DFT results

Within r2SCAN, Ni2ZnAl (Fm-3m) is found to have a density of 7.47 g/cm³, an energy above competing phases of 7 meV/atom, a cohesive energy of 4.05 eV/atom and a states at Fermi level of 0.50 per eV per atom.
Within r²SCAN, with HSE06's ε∞, Ag2MnSiS4 (I-4) is found to have a highest vibration at Γ, with the longitudinal shift of 527 cm⁻¹.
Within r²SCAN+D4, HfCl (R-3m) is found to have a bulk modulus of 41 GPa.
TmHg5 (Cmmm) was studied in r²SCAN+U, where its energy of the trivalent state above the divalent one equals -0.24 eV per ion and its shrinkage in volume from the divalent to the trivalent state equals 6.4 %.
Within anisotropic Eliashberg theory in r²SCAN, CoIn3 (P4_2/mnm) is found to have a superconducting temperature by anisotropic Eliashberg theory in r2SCAN, with any correction for spin-orbit coupling of 0.0 K.
Within G0W0@PBEsol, MnP-type IrSi (Pnma) (start: PBEsol) is found to have a lifetime of electrons at 2 eV by G0W0 from PBEsol of 8.9 fs, an inelastic mean free path of electrons at 2 eV by G0W0 from PBEsol of 4.6 nm, a lifetime of holes at 2 eV by G0W0 from PBEsol of 4.3 fs, an inelastic mean free path of holes at 2 eV by G0W0 from PBEsol of 1.3 nm and an inelastic mean free path of electrons at 5 eV by G0W0 from PBEsol of 2.2 nm.
Within r²SCANh, Ta3O7F (Cmmm) is found to have a theoretical least direct gap of 4.28 eV, a theoretical band gap with spin-orbit coupling of 3.61 eV, a density of 8.50 g/cm³ and an energy above competing phases of -4 meV/atom.
CrB-type VB (Cmcm) was studied in r2SCAN, where its resistivity at 300 K of a square wire 8 nm wide in r2SCAN, with any correction for spin-orbit coupling equals 22.2 μΩ cm, its Drude lifetime of the electrons at 300 K in r2SCAN, with any correction for spin-orbit coupling equals 28.2 fs, its phonon-limited resistivity at 77 K by Ziman's formula in r2SCAN, with any correction for spin-orbit coupling equals 0.36 μΩ cm, its plasma energy in r2SCAN, with any correction for spin-orbit coupling equals 4.15 eV, its rise of the phonon-limited resistivity with temperature at 300 K in r2SCAN, with any correction for spin-orbit coupling equals 0.494 % per K and its ratio of the highest to the lowest resistivity by direction in r2SCAN, with any correction for spin-orbit coupling equals 1.52.
NiZnAl4 (I4/mcm) was studied in r2SCAN, where its shear modulus equals 47 GPa and its Young's modulus equals 123 GPa.
MgBe2Se3 (Cc) was studied in HSE06, where its lattice thermal conductivity in its best direction at 300 K by the Boltzmann equation in HSE06 equals 20.34 W/(m K) and its rise in the lattice thermal conductivity in HSE06 at 300 K with one isotope of each element equals 10.9 %.
Within r2SCAN, CaAu3Si (P4/nmm) is found to have a bulk modulus of 94 GPa.
As measured, ErFe5Al7 (alloy, I4/mmm) has a saturation moment per atom of 0.1 μB (2 K, magnetization). Within r2SCAN, ErFe5Al7 (Imm2) (remark: 4f moments left out) is found to have a largest atomic moment of 2.67 μB, a magnetisation of 0.65 T, a size of the spin polarisation at Fermi level of 22 % and a lead of parallel spins over the best other order of 15 meV per magnetic atom.
Within Boltzmann equation in the hybrid HSE06, LaGdO2 (R-3m) (remark: without scattering by electrons or spins, k-mesh untested; metallic, and in good metals electrons carry most of the heat; the lattice part leaves out scattering by electrons, so may be too high) is found to have a ratio of the best direction's lattice thermal conductivity to the worst's at 300 K by the Boltzmann equation in HSE06 of 1.66, a lattice thermal conductivity in its worst direction at 300 K by the Boltzmann equation in HSE06 of 17.93 W/(m K) and a mean lattice thermal conductivity in HSE06 at 300 K of 25.83 W/(m K).
As measured, GaN (P63mc) has a thermal conductivity of 2 W/(cm K) (single crystal, 1e+18 carriers per cm³, in the basal plane, 298 K, n-type, laser flash). Within HSE06, hexagonal GaN (temperature: 300) is found to have a lattice thermal conductivity in its best direction at 300 K by the Boltzmann equation in HSE06 of 236.68 W/(m K), a mean lattice thermal conductivity with one isotope of each element at 300 K by the Boltzmann equation in HSE06 of 319.40 W/(m K), a share of the heat-carrying phonons' scattering that is by four-phonon collisions at 300 K by the Boltzmann equation in HSE06 of 6.0 %, a free path beyond which half of the heat is carried at 300 K by the Boltzmann equation in HSE06 of 353.5 nm, a lattice thermal conductivity along a at 300 K by the Boltzmann equation in HSE06 of 236.68 W/(m K) and a lattice thermal conductivity along b at 300 K by the Boltzmann equation in HSE06 of 236.68 W/(m K).
Nb3Te2 (I4/mmm) was studied in r²SCAN+rVV10, where its volume equals 23 Å³ per atom.
Ba3Sn2O7 (I4/mmm) was studied in r²SCAN+rVV10, where its shear modulus equals 70 GPa and its Young's modulus equals 178 GPa.
Within r2SCAN, Ca2Cu6P5 (I4/mmm) is found to have a root-mean-square Fermi velocity of 5.53 10⁵ m/s, a plasma frequency along a of 3.40 eV, a plasma frequency along b of 3.40 eV and a plasma frequency along c of 2.17 eV.
Experiment gives V2AlC (P63/mmc) a density of 4.81 g/cm³ (polycrystal). V2AlC MAX phase (P6_3/mmc) was studied in r2SCAN, where its density equals 4.92 g/cm³, its energy above competing phases equals -41 meV/atom and its states at Fermi level equals 0.59 per eV per atom.
Pb2PtO6 (Pnnm) (temperature: 300) was studied in r2SCAN (remark: without scattering by electrons), where its lattice thermal conductivity in its best direction at 300 K by the Boltzmann equation in r2SCAN equals 7.98 W/(m K), its mean lattice thermal conductivity with one isotope of each element at 300 K by the Boltzmann equation in r2SCAN equals 7.28 W/(m K), its lattice thermal conductivity along a at 300 K by the Boltzmann equation in r2SCAN equals 7.98 W/(m K), its lattice thermal conductivity along b at 300 K by the Boltzmann equation in r2SCAN equals 7.82 W/(m K) and its lattice thermal conductivity along c at 300 K by the Boltzmann equation in r2SCAN equals 5.99 W/(m K).
In experiments on SrCu2O2 (I41/amd), the band gap is 3.2 eV (p-type). SrCu2O2 (I41/amd) was studied in an optimally tuned hybrid with spin-orbit coupling, where its theoretical band gap equals 3.7 eV.
Within r2SCAN, Bi2Ge3O9 (P63/m) is found to have a bulk modulus of 50 GPa.
Bi6IrO12 (R-3) was studied in Boltzmann equation in r²SCAN, where its share of the lattice thermal conductivity that is tunnelling between modes at 300 K by the Boltzmann equation in r2SCAN equals 22.00 % and its mean width of the phonons, as a share of their frequency, at 300 K by the Boltzmann equation in r2SCAN equals 4.10 %.
Within r²SCAN+D4, GeSeS (P2_1/c) is found to have a lattice thermal conductivity in r2SCAN with dispersion forces at 300 K in the best direction of 3.2 W/(m K).
Within r²SCAN+rVV10, AsTeSe3 (P2_1/m) is found to have a spin polarisation of the current, negative for the minority spin of 0.00 %, a root-mean-square Fermi velocity of 4.89 10⁵ m/s, a lowest plasma frequency of any direction of 0.67 eV, a resistivity times mean free path of 57.2 10⁻¹⁶ Ω m², a resistivity times mean free path, along the best axis of 38.6 10⁻¹⁶ Ω m² and a resistivity times mean free path, along the worst axis of 566.6 10⁻¹⁶ Ω m².
Within the bands' velocities (r²SCAN, with PBEsol's spin-orbit correction), ThCoGe2 (Cmcm) is found to have a plasma energy in r2SCAN, with any correction for spin-orbit coupling of 3.87 eV.
Within r²SCAN, from the optical spectrum, HfTa3C2 (P-3m1) is found to have a plasma energy of the free electrons of 3.06 eV.
Within r2SCAN, MoB3 (R-3m) is found to have a formation energy of -0.3 eV per atom.
L12 LiAu3 was studied in r2SCAN, where its density equals 15.23 g/cm³, its energy above competing phases equals -25 meV/atom, its cohesive energy equals 3.33 eV/atom and its states at Fermi level equals 0.29 per eV per atom.
Within r2SCAN, CuCo4Se8 (F-43m) is found to have a net magnetic moment of 0.0 μB per atom.
Pb8Ti8O23 (Pmm2) was studied in r2SCAN, where its formation energy equals -2.5 eV per atom.
Within r²SCAN+rVV10, ZrZn (Pm-3m) is found to have a shear modulus of 54 GPa and a Young's modulus of 141 GPa.
Within phonons at Γ and the response to a field (r²SCAN), Sr3GaN3 (P63/m) (temperature: 900, bands: hse06, carriers: holes, doping: 19) is found to have a static permittivity, as AMSET was given it of 14.1 and a polar phonon's effective energy of 48 meV.